Crystal & Space group & System & Method & Result & experiment \\
\hline
tetragonal SrTiO3 & I4/mcm & +2% uniaxial strain along [001] & DFT-LDA & volume 11.6 Å3/atom & unstrained SrTiO3 (I4/mcm): volume = 11.84 Å³/atom (diffraction) \\
ordered CdS0.5Se0.5 & P3m1, #156 & (11-20)-plane biaxial strain: +1.5% & GGA-PBE & lowest ω_opt(Γ) (< 0 if imaginary) 37.05 cm-1 & - \\